Benchmark for NdRu2Si2 (I4/mmm)

### Lattice constant c
| source | value | notes |
|---|---|---|
| experiment | 9.7 Å | diffraction |
| experiment | 9.731 Å | diffraction |
| experiment | 9.754 Å | diffraction |
| DFT (PBEsol) | 9.621 Å | calculated |

### Volume
| source | value | notes |
|---|---|---|
| experiment | 17.12 Å³/atom | diffraction |
| experiment | 17.00 Å³/atom | diffraction |
| DFT (PBE) | 17.46 Å³/atom | calculated |
| DFT (r2SCAN) | 17.28 Å³/atom | calculated |

### Lattice constant a
| source | value | notes |
|---|---|---|
| experiment | 4.169 Å | diffraction |
| experiment | 4.189 Å | diffraction |
| experiment | 4.18 Å | diffraction |
| DFT (PBEsol) | 4.165 Å | calculated |